Simulation summary

| compound | space group | method | remark | result | measured |
|---|---|---|---|---|---|
| Fe2WO6 | P42/mnm | r2SCAN | - | largest local moment 3.84 μB; μ_0M_s 0.00 T; energy of the lowest non-ferromagnetic order relative to the ferromagnetic state -158 meV per magnetic atom | - |
| Co2Al | P4/mmm | r2SCAN | - | largest local moment 2.17 μB; μ_0M_s 0.85 T; absolute value of the spin polarization at EF 40 %; energy of the lowest non-ferromagnetic order relative to the ferromagnetic state 23 meV per magnetic atom | - |
| antiperovskite Co3AlC | - | r2SCAN | - | largest local moment 0.99 μB; μ_0M_s 0.65 T; absolute value of the spin polarization at EF 5 %; energy of the lowest non-ferromagnetic order relative to the ferromagnetic state 19 meV per magnetic atom | - |
| trigonal Ti3NbAl2 | P-3m1 | r2SCAN | the magnetic order is undecided | largest local moment 0.08 μB; μ_0M_s 0.01 T; absolute value of the spin polarization at EF 9 %; energy of the lowest non-ferromagnetic order relative to the ferromagnetic state 0.0 meV per magnetic atom | - |
| monoclinic Dy4Fe2N7 | C2/m | r2SCAN | 4f moments left out | largest local moment 2.32 μB; μ_0M_s 0.00 T; absolute value of the spin polarization at EF 0.00 %; energy of the lowest non-ferromagnetic order relative to the ferromagnetic state -30.3 meV per magnetic atom | - |
| tetragonal Ti4NiAl11 | P4mm | r2SCAN | the magnetic order is undecided | largest local moment 0.57 μB; μ_0M_s 0.00 T; absolute value of the spin polarization at EF 0.00 %; energy of the lowest non-ferromagnetic order relative to the ferromagnetic state -1 meV per magnetic atom | - |
| orthorhombic V3Pd5 | Pbam | r2SCAN | - | largest local moment 2.02 μB; μ_0M_s 0.00 T; absolute value of the spin polarization at EF 0.00 % | - |
| perovskite-type GdRh3B | - | r2SCAN | - | largest local moment 7.06 μB; μ_0M_s 1.00 T; absolute value of the spin polarization at EF 17 %; energy of the lowest non-ferromagnetic order relative to the ferromagnetic state 14 meV per magnetic atom | saturation moment per atom = 1.384 μB (cubic perovskite, powder, in a saturating field, SQUID magnetometry) |
| cubic Fe7Co24Ge | Pm-3m | r2SCAN | - | largest local moment 2.93 μB; μ_0M_s 2.03 T; absolute value of the spin polarization at EF 55 %; energy of the lowest non-ferromagnetic order relative to the ferromagnetic state 59 meV per magnetic atom | - |
| anti-ThCr2Si2-type Gd2BiO2 | - | r2SCAN | - | largest local moment 6.85 μB; μ_0M_s 0.00 T; absolute value of the spin polarization at EF 0.00 %; energy of the lowest non-ferromagnetic order relative to the ferromagnetic state -8 meV per magnetic atom | - |
| hexagonal MgFe6Ge6 | P6/mmm | r2SCAN | - | largest local moment 2.49 μB; μ_0M_s 0.00 T; absolute value of the spin polarization at EF 0.00 %; energy of the lowest non-ferromagnetic order relative to the ferromagnetic state -32 meV per magnetic atom | ordered moment = 1.59 μB (for Fe, powder neutron diffraction) |
| La2CoSn4 | Amm2 | r2SCAN | - | largest local moment 1.32 μB; μ_0M_s 0.00 T; absolute value of the spin polarization at EF 0.00 %; energy of the lowest non-ferromagnetic order relative to the ferromagnetic state -23 meV per magnetic atom | - |
| Cu3Au-type Mn3Sb | - | r2SCAN | - | largest local moment 4.01 μB; μ_0M_s 0.57 T; absolute value of the spin polarization at EF 49 %; energy of the lowest non-ferromagnetic order relative to the ferromagnetic state -119 meV per magnetic atom | - |
| Sc2CoP | Amm2 | r2SCAN | - | largest local moment 1.21 μB; μ_0M_s 0.00 T; absolute value of the spin polarization at EF 0.00 %; energy of the lowest non-ferromagnetic order relative to the ferromagnetic state -16 meV per magnetic atom | - |
| cubic Mn2Pt6B | Fm-3m | r2SCAN | the magnetic order is undecided | largest local moment 4.33 μB; μ_0M_s 0.86 T; absolute value of the spin polarization at EF 1 %; energy of the lowest non-ferromagnetic order relative to the ferromagnetic state 1 meV per magnetic atom | - |
| monoclinic Ag3O4 | P2_1/c | r2SCAN | the magnetic order is undecided | largest local moment 0.12 μB; μ_0M_s 0.08 T; absolute value of the spin polarization at EF 19 %; energy of the lowest non-ferromagnetic order relative to the ferromagnetic state 3 meV per magnetic atom | - |
| hexagonal Sc3Ga | P6_3/mmc | r2SCAN | - | largest local moment 0.44 μB; μ_0M_s 0.25 T; absolute value of the spin polarization at EF 73 %; energy of the lowest non-ferromagnetic order relative to the ferromagnetic state 12 meV per magnetic atom | - |
| hexagonal Hf6CoGa2 | P-62m | r2SCAN | the magnetic order is undecided | largest local moment 0.08 μB; μ_0M_s 0.02 T | - |
| trigonal Sc2Zr3N4 | P-3m1 | r2SCAN | - | largest local moment 0.11 μB; μ_0M_s 0.00 T; absolute value of the spin polarization at EF 0.00 %; energy of the lowest non-ferromagnetic order relative to the ferromagnetic state -27.3 meV per magnetic atom | - |
| Mn5Ge | P-3m1 | r2SCAN | - | largest local moment 3.78 μB; μ_0M_s 0.46 T; absolute value of the spin polarization at EF 22 %; energy of the lowest non-ferromagnetic order relative to the ferromagnetic state -168 meV per magnetic atom | - |
| C15b ZrNi5 | - | r2SCAN | - | largest local moment 0.70 μB; μ_0M_s 0.25 T; absolute value of the spin polarization at EF 61 %; energy of the lowest non-ferromagnetic order relative to the ferromagnetic state 63 meV per magnetic atom | - |
| monoclinic Ba3InN | C2/m | r2SCANh | the magnetic order is undecided | largest local moment 0.59 μB; μ_0M_s 0.00 T; energy of the lowest non-ferromagnetic order relative to the ferromagnetic state -67 meV per magnetic atom | - |
| Lu3Fe2Ge7 | Cmmm | r2SCAN | - | largest local moment 1.37 μB; μ_0M_s 0.00 T; absolute value of the spin polarization at EF 0.00 %; energy of the lowest non-ferromagnetic order relative to the ferromagnetic state -25 meV per magnetic atom | - |
| trigonal Mn2Ga2S5 | P-3m1 | r2SCAN+rVV10 | - | largest local moment 4.26 μB; μ_0M_s 0.00 T; energy of the lowest non-ferromagnetic order relative to the ferromagnetic state -61 meV per magnetic atom | - |
| rhombohedral Y4BSe3 | R-3m | r2SCAN | the magnetic order is undecided | largest local moment 0.27 μB; μ_0M_s 0.03 T; absolute value of the spin polarization at EF 48 %; energy of the lowest non-ferromagnetic order relative to the ferromagnetic state -2 meV per magnetic atom | - |
| SrLaO2(O2) | Cm | r2SCAN+rVV10 | the magnetic order is undecided | largest local moment 0.31 μB; μ_0M_s 0.12 T; energy of the lowest non-ferromagnetic order relative to the ferromagnetic state 0.0 meV per magnetic atom | - |
| Cs2CoSiO4 | I-4 | r2SCAN+U | - | largest local moment 2.51 μB; μ_0M_s 0.00 T; energy of the lowest non-ferromagnetic order relative to the ferromagnetic state -1 meV per magnetic atom | - |
| tetragonal VCuAl2 | P4/mmm | r2SCAN | the magnetic order is undecided | largest local moment 0.42 μB; μ_0M_s 0.00 T; absolute value of the spin polarization at EF 0.00 %; energy of the lowest non-ferromagnetic order relative to the ferromagnetic state -3 meV per magnetic atom | - |
| monoclinic V2O3 | - | r2SCAN | - | largest local moment 1.37 μB; μ_0M_s 0.00 T; absolute value of the spin polarization at EF 0.00 %; energy of the lowest non-ferromagnetic order relative to the ferromagnetic state -22 meV per magnetic atom | ordered moment = 1.2 μB (monoclinic, for V, antiferromagnetic phase) |
| MgNi2-type ZrFe2 | - | r2SCAN | - | largest local moment 2.60 μB; μ_0M_s 0.94 T; absolute value of the spin polarization at EF 10 %; energy of the lowest non-ferromagnetic order relative to the ferromagnetic state 67 meV per magnetic atom | ZrFe2 (C15, Fd-3m): saturation moment per atom = 1.07 μB; ZrFe2 (MgCu2 type, Fd-3m): ordered moment = 1.56 μB (for Fe) |
| tetragonal Gd4Te7 | P-4m2 | r2SCAN | the magnetic order is undecided | largest local moment 7.06 μB; μ_0M_s 0.96 T; absolute value of the spin polarization at EF 8 %; energy of the lowest non-ferromagnetic order relative to the ferromagnetic state 1 meV per magnetic atom | - |
| tetragonal Rb3MnBr5 | I4/mcm | r2SCAN | the magnetic order is undecided | largest local moment 4.32 μB; μ_0M_s 0.00 T; energy of the lowest non-ferromagnetic order relative to the ferromagnetic state 0.0 meV per magnetic atom | - |